DFT results

rhombohedral Li2SnWO6 (space group R3) by PET-OMat-S (machine-learned potential) -> stiffness matrix element C44 101.1 GPa, Hill-averaged Poisson ratio 0.223, isotropic aggregate VP 6.258 km/s, isotropic aggregate VS 3.738 km/s, θD from the mean sound velocity 556.2 K
TiO2 (space group Fd-3m), +1.2% biaxial strain in the (001) plane by Buckingham (force field) -> volume per atom 25.6 Å3/atom [experiment: unstrained TiO2 (P42/mnm): volume 10.41 Å³/atom (diffraction)]
tetragonal Ti5RuAl10 (space group P4mm) by LDA (remark: doubtful: it includes the strain energy of another functional's geometry) -> ΔHf -0.45 eV atom⁻¹
LiAg2Al (space group P4/mmm), +1.5% biaxial strain in the (001) plane, other dimensions held by PBE -> lowest optical phonon frequency at Γ (imaginary shown as negative) 77.51 1/cm
trigonal TiWNb2Co8 (space group P3m1) by PBEsol -> volume per atom 11.9 Å3/atom
cubic carbon (space group Fd-3m), (001) plane strained biaxially by +2% by GFN1-xTB (tight binding) -> volume per atom 5.7 Å3/atom [experiment: unstrained C (Fd-3m): volume 5.67 Å³/atom (283 K, diffraction)]
antifluorite dimagnesium plumbide by WC -> G_VRH 23.91 GPa, aggregate Young's modulus Y (VRH) 59.74 GPa, stiffness matrix element C11 67.49 GPa, stiffness matrix element C12 25.86 GPa, stiffness matrix element C44 26.22 GPa, Hill-averaged Poisson ratio 0.249 [experiment: shear modulus 28.4 GPa (Voigt average from measured stiffnesses), Young's modulus 68.2 GPa, C11 71.7 GPa, C12 22.1 GPa, C44 30.9 GPa, Poisson's ratio 0.21]
Hg2Zn6S7Se (space group P3m1), -2% biaxial strain in the (11-20) plane by PBE -> unit-cell edge length a 3.913 Å, unit cell dimension c 25.63 Å, volumetric mass density 5.256 g/cm^3, mean NN distance 2.365 Å, shortest S–neighbor distance in the first coordination shell 2.322 Å, longest S bond length in the first coordination shell 2.540 Å
η2-AlCu, (001) biaxial strain, ε∥ = +2.4%, ε⊥ = 0 by rev-vdW-DF2 -> density of states within about 0.2 eV of the Fermi energy 0.210 states/eV per atom
trigonal ordered Sn0.125Ge0.625Si0.25 (space group P3m1), -1.5% axial strain in the [0001] direction by GFN1-xTB (tight binding) -> volume per atom 24.3 Å3/atom
orthorhombic zinc tin nitride (space group Pna2_1) by PBE0@PBE -> computed energy band gap 1.72 eV
orthorhombic WVC2 (space group Pmm2) by revTPSS -> density of states within about 0.2 eV of the Fermi energy 0.716 states/eV per atom, average Fermi velocity 3.070 10⁵ m/s
cubic Ce3Sn (space group Pm-3m) by PBEsol -> magnetic moment 0.48 μB per atom
cubic ordered Ba0.5Ca0.5TiO3 (space group Fm-3m) by PET-OMAD-S (machine-learned potential) -> volume per atom 12.0 Å3/atom
α-gallium(III) phosphate (space group P3_121) by revPBE+D3(BJ) -> computed energy band gap 4.62 eV [experiment: band gap 7.1 eV]
hexagonal ordered ScIn0.5Ga0.5S3 (space group P-6m2) by MACE-MPA-0 (machine-learned potential) -> G_VRH 20.54 GPa, aggregate Young's modulus Y (VRH) 56.60 GPa, stiffness matrix element C11 102.0 GPa, stiffness matrix element C12 77.57 GPa, stiffness matrix element C13 57.52 GPa, stiffness matrix element C33 108.2 GPa
trigonal Si2CGe (space group P3m1) by PBEsol -> volume per atom 14.9 Å3/atom
Cd2SSe (space group P4/mmm), -0.8% uniaxial strain along [001] by r²SCAN+D4 -> strain energy per atom 0.481 meV/atom, uniaxial stress (+ tensile, − compressive) -0.915 GPa
low quartz (silicon(IV) oxide) by PBEsol (remark: doubtful) -> Hill-averaged Poisson ratio 0.039 [experiment: Poisson's ratio 0.08 (quartz, isotropic mean value for mineral)]
Sn2GeSiO8 (space group P2/m), +4.5% biaxial strain in the (001) plane, other dimensions held by MACE-MPA-0 (machine-learned potential) -> strain energy per atom 59.22 meV/atom, mean biaxial stress (tension positive) 17.94 GPa
tetragonal RuCo2Ni2Si10 (space group I4mm), (001) plane strained biaxially by -1.5% by PBEsol -> volume per atom 13.0 Å3/atom
rock-salt calcium monoselenide, shear strain of +1.12% between the [001] and [110] directions by PBEsol -> computed energy band gap 1.84 eV [experiment: unstrained CaSe (NaCl type, Fm-3m): band gap 3.85 eV (single crystal, 2 K, indirect, X conduction band to Γ valence band)]
t-hafnium(IV) oxide, at 2.5 gigapascals by GW (G₀W₀@PBE) -> computed minimum direct band gap 6.385 eV [experiment: HfO2 (monoclinic, P21/c) at ambient pressure: smallest direct gap 5.61 eV (powder, 300 K, diffuse reflectance)]
zinc-blende cadmium(II) telluride, (001) plane strained biaxially by -3% by PBEsol -> computed minimum direct band gap 0.606 eV [experiment: unstrained CdTe (cubic, F-43m): band gap 1.44 eV (direct)]